Calculated properties

## sodium yttrium oxide (NaYO2) (C2/c)
r²SCAN results
mean atomic volume: 14 Å^3/atom
experimental value: volume = 13.62 Å³/atom (diffraction)

## LiCa2Tl (Fm-3m)
PBE results
mean atomic volume: 29 Å^3/atom

## Ba3NiO4 (I4/mmm)
r²SCAN+U results
mean atomic volume: 19 Å^3/atom

## KCu2NbS4 (P2)
r²SCAN results
mean atomic volume: 25 Å^3/atom

## CePtAl4 (Cmcm)
r²SCAN results
mean atomic volume: 19 Å^3/atom

## AcPd2Al3 (Cmcm)
r²SCAN results
mean atomic volume: 20 Å^3/atom

## RbAgO2 (Pmmm)
r²SCAN+rVV10 results
mean atomic volume: 17 Å^3/atom

## La2NiBeI (P-6m2)
r²SCAN+rVV10 results
mean atomic volume: 25 Å^3/atom